| Formula | Space group | System | Method | Result | observed |
|---|---|---|---|---|---|
| CoCrErSi2(110) | Cmme, orthorhombic | - | DFT-r2SCAN | work function 4.40 eV | - |
| Cr2MgTe4 | Fd-3m, cubic | - | r2SCAN+rVV10 | E_form -0.60 eV per atom | - |
| InNO4Sr | Pmmn, orthorhombic | - | DFT-r2SCAN | ρ 5.11 g/cc; E_compound − E_competing phases 197 meV/atom; energy of cohesion 4.45 eV per atom | - |
| Mn6Ni5Cu25 | P4/mmm | - | DFT-r2SCAN | transport spin polarization for the optimal current direction 37 %; maximum altermagnetic spin splitting 0.61 eV; average altermagnetic spin splitting 0.050 eV; energy of the lowest non-altermagnetic order relative to the lowest altermagnetic order 33.2 meV per magnetic atom | - |
| Al2FeTa | P4/nmm, tetragonal | - | DFT-r2SCAN | volume 15.0 Å3/atom | - |
| Ir7Re2Ru3 | Amm2, orthorhombic | - | DFT-r2SCAN | G 197 GPa; modulus of elasticity 505 GPa | - |
| SiTi8 | Cmmm, orthorhombic | - | DFT-r2SCAN | ρ 4.48 g/cc; E_compound − E_competing phases 36 meV/atom; energy of cohesion 4.88 eV per atom; DOS(EF) 0.51 per eV per atom | - |
| Cu(OH)Br | I4/mmm | - | r2SCAN+rVV10 | ρ 5.32 g/cc; E_compound − E_competing phases 251 meV/atom; energy of cohesion 3.21 eV per atom; DOS(EF) 0.50 per eV per atom | - |
| In2TaO5 | P1 | - | DFT-r2SCAN | volume 13.8 Å3/atom | - |
| FeInO6Te | P-421m, tetragonal | - | DFT-r2SCAN | total magnetic moment per atom 0.00 μB per atom | - |
| C2OPb3Zr6(0001) | P63/mcm, hexagonal | - | DFT-r2SCAN | E_surf 1.41 J/m^2 | - |
| Ag2PbBi2Te2 | R-3m | - | r2SCANh | E_form -0.14 eV per atom | - |
| Fe5GeSi4 | R-3m, rhombohedral | - | DFT-r2SCAN | bulk modulus B0 255 GPa | - |
| pyrite-type OsSe2(110) | - | - | r2SCAN+rVV10 | E_surf 1.79 J/m^2 | - |
| F8Fe2Mn | Cmmm, orthorhombic | transition: Néel | HSE06 fit to orders | Curie-Weiss temperature from HSE06 energy mapping -434 K | - |
| CeO6PaY | P3m1, trigonal | - | DFT-r2SCAN | ρ 7.79 g/cc; E_compound − E_competing phases 20 meV/atom; energy of cohesion 7.40 eV per atom | - |
| Ca2Cu3Mn3O24Tc6Ti2 | P1, triclinic | - | r2SCAN+U | E_form -2.08 eV per atom | - |
| GdIS | Pmmn, orthorhombic | - | r2SCAN+rVV10 | volume 34.9 Å3/atom | - |
| AuRb | Cmcm, orthorhombic | - | DFT-HSE06 | computed E_gap 0.29 eV | - |
| LiMn2O4 | P4332, cubic | u: 4.0, double counting: following, bands: pbesol, kelvin: 600 | PBEsol+DMFT at 600 K with U = 4 eV, paramagnetic | gap in the paramagnetic DMFT spectral function 1.9 eV; largest long-lived local moment along one axis in paramagnetic DMFT 4.70 Bohr magnetons; largest DMFT instantaneous on-site magnetic moment (z component) 4.72 Bohr magnetons | LiMn2O4 (Fd-3m): band gap = 1.2 eV |
| Ca2O5Y2 | C2/m, monoclinic | - | DFT-r2SCAN | volume 15.2 Å3/atom | - |
| TiTa7Fe4Ir6Sn8 | P-4m2 | - | DFT-r2SCAN | G 84 GPa; modulus of elasticity 219 GPa | - |
| BaSe3Zr | Pnma, orthorhombic | - | DD-RSH-CAM with spin-orbit coupling | computed E_gap 1.27 eV | - |
| Na2PbTc | P4/nmm, tetragonal | - | DFT-r2SCAN | ρ 5.59 g/cc; E_compound − E_competing phases 403 meV/atom; energy of cohesion 2.59 eV per atom; DOS(EF) 0.47 per eV per atom | - |
| Cu3O5Sn2 | P1, triclinic | - | r2SCAN+rVV10 | ρ 7.11 g/cc; E_compound − E_competing phases 61 meV/atom; energy of cohesion 4.63 eV per atom; DOS(EF) 0.07 per eV per atom | - |
| Mg3N12W7 | P-31m, trigonal | - | DFT-r2SCAN | volume 10.2 Å3/atom | - |
| Mo2O5 | C2/c, monoclinic | - | r2SCAN+rVV10 | E_form -2.11 eV per atom | - |
| CaGeO4 | P1 | - | DFT-r2SCAN | ρ 3.37 g/cc; E_compound − E_competing phases 85 meV/atom; energy of cohesion 4.92 eV per atom | - |
| AuCd2S4Tl | I4/m, tetragonal | - | DFT-HSE06 | computed E_gap 1.17 eV | - |
| F8Mn3Pd | P2, monoclinic | - | r2SCAN+U | total magnetic moment per atom 0.25 μB per atom | - |
| BeGeLi2O4 | I-4, tetragonal | - | DFT-r2SCAN | volume 9.3 Å3/atom | - |
| CuInSe4Si | I-4, tetragonal | - | DFT-r2SCAN | ρ 4.91 g/cc; E_compound − E_competing phases 4 meV/atom; energy of cohesion 3.55 eV per atom | - |